DFT-r2SCAN predicts that a (13$\bar{1}$)-oriented monoclinic NbTiYO$_{6}$ surface (P2$_{1}$/c, #14) has an ionization energy of 7.0 eV.
DFT-r2SCAN gives trigonal Al$_{3}$Mg (P3m1, #156) a density of 2.43 g/cc, an energy above the convex hull of competing phases of 46 meV per atom, an E$_{coh}$ per atom of 3.08 eV atom⁻¹ and a DOS at the Fermi level of 0.35 per eV per atom.
r2SCAN+U predicts that cubic FeNdBa$_{2}$O$_{6}$ (Fm$\bar{3}$m, #225) has a G of 69 GPa and a modulus of elasticity of 178 GPa.
Boltzmann equation in r2SCAN+rVV10 gives triclinic Tl$_{4}$Si$_{2}$Te$_{5}$Se (P$\bar{1}$, #2) a proportion of κ$_{L}$ due to wave-like phonon tunnelling at 300 K (Boltzmann equation, r2SCAN) of 48.00 %, a κ$_{L}$ anisotropy (max/min) at 300 K from the r²SCAN phonon BTE of 1.42, a 300 K lattice thermal conductivity (LTC) in the lowest-κ direction from r2SCAN Boltzmann transport calculations of 0.20 W m-1 K-1, a mean relative spectral width of the phonon modes at 300 K from Boltzmann transport theory at the r²SCAN level of 6.60 % and a lattice thermal conductivity (κ$_{xx}$ + κ$_{yy}$ + κ$_{zz}$)/3 at 300 K (r2SCAN, BTE) of 0.24 W m-1 K-1.
r2SCAN+rVV10 predicts that orthorhombic LiTiO$_{5}$P has a mean atomic volume of 11 Å3/atom. As measured, it has a volume of 10.67 Å³/atom (diffraction).
DFT-r2SCAN gives tetragonal ordered PtHg$_{0.2}$Zn$_{0.8}$ (P4/m, #83) a formation energy of -0.5 eV atom⁻¹.
DFT-r2SCAN gives VRuRh3Ir (Amm2) a bulk modulus of 297 GPa.
r2SCAN+rVV10 gives a (110)-oriented monoclinic TlGeTe$_{2}$ surface (P2$_{1}$/c, #14) an ionization energy of 4.5 eV.
DFT-r2SCAN predicts that tetragonal Re$_{2}$Mo$_{3}$Si$_{3}$ (I4/m, #87) has a net magnetization of 0.0 μB per atom.
r2SCAN+rVV10 predicts that a (110)-oriented orthorhombic Be$_{3}$TeSe$_{2}$ surface (Cmc2$_{1}$, #36) has an E$_{surf}$ of 0.6 J/m2.
PBE0 gives monoclinic MgLuF$_{5}$ (P2$_{1}$/c, #14) a formation energy of -4.0 eV atom⁻¹.
r2SCAN+rVV10 gives rhombohedral ordered Hg$_{0.125}$Cd$_{0.875}$S$_{2}$ (R$\bar{3}$, #148) a calculated energy band gap of 1.2 eV.
r2SCAN+rVV10 gives hexagonal ZrI$_{2}$ (P6$_{3}$/mmc, #194) a bulk modulus of 30 GPa.
DFT-r2SCAN predicts that tetragonal Ru$_{2}$SrAs$_{2}$ (I4/mmm, #139) has a mean atomic volume of 20 Å3/atom.
DFT-r2SCAN predicts that monoclinic InCd$_{2}$AgSb$_{4}$ (Pc, #7) has a bulk modulus of 47 GPa.
DFT-r2SCAN gives tetragonal Ag$_{4}$Mg$_{2}$Sr (I4/mmm, #139) a λ × mean-squared phonon energy from r2SCAN (SOC correction included, if any) of 65 meV² and an Allen-Dynes logarithmic average frequency ω$_{ln}$ (r2SCAN, any SOC correction included) of 11.0 meV.
DFT-r2SCAN predicts that Mg6NiPd5 (P-3m1) has a formation energy of -0.6 eV atom⁻¹.
DFT-r2SCAN predicts that a (100)-oriented orthorhombic Ba$_{2}$HgB$_{2}$O$_{6}$ surface (Aea2, #41) has an E$_{surf}$ of 0.4 J/m2.
r2SCAN+rVV10 predicts that NbO2I (Cm) has a net magnetization of 0.0 μB per atom.
DFT-r2SCAN gives the (0001) surface of Mg2Au (P6222) a work function of 4.0 eV.
r2SCAN with spin-orbit coupling gives rhombohedral PbCsF$_{3}$ a r2SCAN spin splitting at the valence band maximum of 33 meV, a r2SCAN k-linear spin-splitting coefficient at the VBM of 0.41 eV Å, a proportion of Rashba-type spin texture at the VB edge calculated with r²SCAN of 100 %, a proportion of spin along one axis at the top of the valence band (r2SCAN meta-GGA) of 50 % and an overall single-axis fraction of the VBM spin texture (r2SCAN) of 50 %.
Boltzmann equation in the hybrid HSE06 gives trigonal Bi$_{3}$NaGe$_{2}$As$_{6}$O$_{24}$ (P$\bar{3}$, #147) (temperature: 300) an orientationally averaged κ$_{ph}$ at T = 300 K from the BTE with HSE06 force constants of 4.73 W m-1 K-1, a min. principal κ$_{L}$ (300 K, BTE, HSE06) of 1.09 W m-1 K-1, a max/min LTC anisotropy at 300 K (DFT-HSE06 + BTE) of 6.01, a mode-averaged relative phonon linewidth ⟨Γ/ω⟩ (HSE06 + BTE, 300 K) of 1.34 % and an off-diagonal share of the lattice thermal conductivity at 300 K in an HSE06 BTE calculation of 11.04 %.
r2SCAN+rVV10 predicts that LiAlSe2 (lithium aluminum diselenide) (P-4m2) has a density of 3.53 g/cc, an energy above the convex hull of competing phases of 21 meV per atom and an E$_{coh}$ per atom of 3.92 eV atom⁻¹.
DFT-r2SCAN gives the (11-24) surface of HfBeSi (P63/mmc) a work function of 4.3 eV.
DFT-r2SCAN predicts that hexagonal Gd$_{2}$Si$_{3}$O$_{9}$ (P6$_{3}$/mcm, #193) has a formation energy of -3.3 eV atom⁻¹.
Boltzmann equation in r2SCAN+rVV10 gives LiGa6Si (Imma) a mean relative spectral width of the phonon modes at 300 K from Boltzmann transport theory at the r²SCAN level of 9.93 %.
r2SCANh predicts that GeOS (I212121) has a calculated direct gap E$_{g}$^dir of 4.20 eV, a density of 3.34 g/cc and an energy above the convex hull of competing phases of 100 meV per atom.
Meep, on r2SCAN predicts that orthorhombic Ni$_{6}$Dy$_{3}$CaP$_{6}$O$_{2}$ (Pmma, #51) has a wire-grid polarizer extinction ratio at 193 nm of 33.6 dB and a wire-grid polarizer transmittance at 193 nm of 27 %.
DFT-r2SCAN gives a (010)-oriented monoclinic Al$_{3}$Te$_{5}$ surface (P2$_{1}$, #4) an E$_{surf}$ of 0.0 J/m2.
Meep, on r2SCAN+rVV10 with the gap of G0W0@r2SCAN predicts that tetragonal Hg$_{2}$Mg$_{2}$Te$_{3}$I$_{2}$ (I$\bar{4}$m2, #119) (gap: G0W0, wavelength: 193, period: 100, width: 30, height: 150) has a wire-grid polarizer extinction ratio at 193 nm of 31.9 dB and a wire-grid polarizer transmittance at 193 nm of 26 %.
DFT-HSE06 predicts that RbGaS2 (C2/c) has a calculated energy band gap of 3.8 eV.
full matrix elements in PBEsol, on HSE06's bands gives alpha-V$_{2}$O$_{5}$ (carriers: holes) a hole mobility calculated with full matrix elements of 7 cm²/(V s).